Formula & Space group & Case & Functional & Volume [Å³ per atom] & expt. \\
\hline
Bi₂O₂Se (bismuth oxyselenide) & I4/mmm, #139 & uniaxial strain ∥ [001]: +1.5% & MACE-MPA-0+D3(BJ) (machine-learned potential) & 18.6 & unstrained Bi2O2Se (I4/mmm): volume = 18.49 Å³/atom (diffraction) \\